Simulation summary

Compound, Symmetry, System, Method, Result, lab value
Bi1 Sb1 Se3, -, "two-dimensional (2D) nanosheet, biaxial in-plane strain ε = +1%", PET-MAD-S 1.6 (machine-learned potential), lowest optical phonon frequency at Γ (imaginary shown as negative) 40.08 cm⁻¹, -
manganese aluminium boride MAB phase, -, -, PBEsol, volume per atom 8.8 Å³ per atom, volume 9.35 Å³/atom (diffraction)
Be1 Se1 Te1 Zn1, "R3m, #160", -, PBE0@PBE, calculated smallest direct gap 2.859 eV, -
Ni10 Sr1 Zr1, "P6/mmm, #191", -, PBE, lattice parameter a 4.871 Å; c 7.954 Å; density 7.779 g cm⁻³; mean nearest-neighbor separation 2.483 Å, -
C5 Mo6, "C2/m, #12", -, r²SCAN, lattice parameter a 5.363 Å; b-axis lattice constant 9.375 Å; c 5.310 Å; density 8.406 g cm⁻³; mean nearest-neighbor separation 2.065 Å; conventional-cell β 109.8 degrees, -
Na2 Ni1 O2, "Immm, #71", -, r²SCAN, volume per atom 12.1 Å³ per atom, Na2 Ni1 O2 (Cmc21): volume 11.84 Å³/atom (diffraction)
NbFeCoSi, F-43m, -3% uniaxial strain along [110], PBEsol, density 8.089 g cm⁻³; mean nearest-neighbor separation 2.469 Å; shortest Fe–neighbor distance in the first coordination shell 2.469 Å; maximum distance from Fe to its first-shell neighbors 2.542 Å; mean lateral strain ε_lat 1.125 %, -
TaWGe2Si2, C2, -, PBE, density of states within about 0.2 eV of the Fermi energy 0.389 states/eV per atom, -